DFT results

[DD-r2SCANH with spin-orbit coupling] Ba3SiO (space group R-3c): excess of the smallest direct bandgap over the fundamental bandgap at the DD-r2SCANH level = 0.00 eV
[DFT-r2SCAN] orthorhombic Na2Mg(PO4)F (space group Pbcn, No. 60): volume = 11.5 Å^3/atom [measured: volume 11.78 Å³/atom (diffraction)]
[DFT-r2SCAN] cubic Ce4MgRh6Ge6 (space group Im-3m, No. 229) (remark: the magnetic order is undecided): largest atomic magnetic moment = 0.79 μ_B, spontaneous magnetization = 0.12 T, absolute spin polarisation at the Fermi level = 74 %, energy advantage of parallel spin alignment over the best alternative arrangement = 1 meV per magnetic atom
[DFT-r2SCAN] orthorhombic La3BS6 (space group Cmc21, No. 36): volume = 24.8 Å^3/atom
[DFT-r2SCAN] orthorhombic InTiNbN4 (space group Ima2, No. 46): volume = 12.4 Å^3/atom
[r2SCAN+rVV10] hexagonal CsScH3 (space group P63/mmc, No. 194): largest atomic magnetic moment = 0.39 μ_B, spontaneous magnetization = 0.00 T, absolute spin polarisation at the Fermi level = 0.0 %, energy advantage of parallel spin alignment over the best alternative arrangement = -13 meV per magnetic atom
[DFT-r2SCAN] orthorhombic Sr2CaPN (space group Ima2, No. 46): volumetric mass density = 3.59 g/cc, E_coh = 3.86 eV/atom
[DFT-r2SCAN] GaVO4 (space group I-4): net magnetization = 0.00 μ_B/atom